DFT results

Zr₃AlC₂ MAX phase [P6₃/mmc, no. 194] / PET-OMat-S (machine-learned potential) / heat of formation: -0.80 eV per atom
CuCNTe [R3m, no. 160] / B3LYP / calculated bandgap energy: 2.70 eV
CuPt-ordered InAlP2 [R3m] / HSE06@PBE / calculated bandgap energy: 2.06 eV [lab value: In0.5Al0.5P (zincblende random alloy, F-43m): smallest direct gap = 2.6 eV (film, low-temperature optical absorption)]
Li₃ZnSn [R3m, no. 160], +2.4% uniaxial strain along [0001] / PET-MAD-S 1.6 (machine-learned potential) / energy relative to the unstrained structure: 2.494 meV atom⁻¹ / uniaxial tensile stress (negative in compression): 1.912 GPa
Hf₂As₂S [P3̄m1, no. 164] / DFT-PBEsol / density: 8.462 g/cm3 / mean nearest-neighbour distance: 2.612 Å / lattice constant a: 3.662 Å / unit cell dimension c: 9.108 Å / average nearest-neighbor distance at the 4-coordinate As site: 2.836 Å
ordered Sc₀.₂₅Al₀.₇₅N [Cm, no. 8], Cm order with 42% unlike pairs / r2SCANh / calculated bandgap energy: 4.89 eV
HfZrMo₄N₆ [P312, no. 149], +0.5% biaxial strain in the (0001) plane / r2SCAN+SOC / electronic density of states near the Fermi level (within about 0.4 eV): 0.302 states/eV per atom
YAlN2 [P-6m2] / PET-OMat-S (machine-learned potential) / G_VRH: 39.17 GPa / Young's modulus (Voigt–Reuss–Hill average): 107.5 GPa / C11: 176.0 GPa / C12: 163.0 GPa / C13: 79.23 GPa / C33: 259.0 GPa
cubic SrHfO₃ [Pm3̄m, no. 221] / DFT-PBE / mean atomic volume: 14.4 A^3/atom
NiHgF3 [Pm-3m] / DFT-PBEsol / heat of formation: -1.20 eV per atom
SrPbTi₂O₆ [P4/mmm, no. 123], +2.25% biaxial strain in the (001) plane / DFT-PBEsol / lattice constant a: 3.992 Å / unit cell dimension c: 7.702 Å / density: 6.582 g/cm3 / mean nearest-neighbour distance: 2.122 Å / smallest first-neighbour distance of lead: 2.799 Å / longest center-to-vertex distance in the Pb coordination polyhedron: 2.823 Å
Mg₃SSeTe [P3m1, no. 156] / DFT-PBEsol / ΘD (elastic): 232.3 K